| Compound | Space group | Theory | Calculated energy gap [eV] | measured |
|---|---|---|---|---|
| Sr3SnS4 | R3m | HSE06 | 1.62 | - |
| BaCdSbAs | Imm2 | HSE06 | 0.53 | - |
| Mo2Se3S | P-6m2 | r²SCAN+rVV10 | 1.27 | - |
| KBi2SbO6 | R3 | HSE06 | 3.62 | - |
| CsLiMnS2 | I-4m2 | HSE06 | 3.46 | - |
| Na6SnO5 | I4mm | HSE06 | 3.42 | - |
| LiZnVO4 | Ima2 | HSE06 | 3.48 | - |
| K2AgAuTe2 | P2/m | HSE06 | 1.46 | - |
| CaNbO2N | Cc | HSE06 | 2.88 | CaNbO2N (alloy, Pnma): band gap = 2.1 eV (optical absorption edge) |
| In3PS2 | P3m1 | HSE06 | 1.06 | - |
| AgCuGa2Se4 | I-4 | HSE06 | 1.32 | - |
| GeAsSe | R-3m | r²SCAN+rVV10 | 0.00 | - |
| KMn2SbSe | I4mm | HSE06 | 1.25 | - |
| Lu2CI2 | P-3m1 | HSE06 | 1.06 | - |
| ordered Sr2Cd0.5Zn0.5P2 | P21/m | r²SCAN | 0.84 | - |
| NaCa2N | P63/mmc | r²SCAN | 0.00 | - |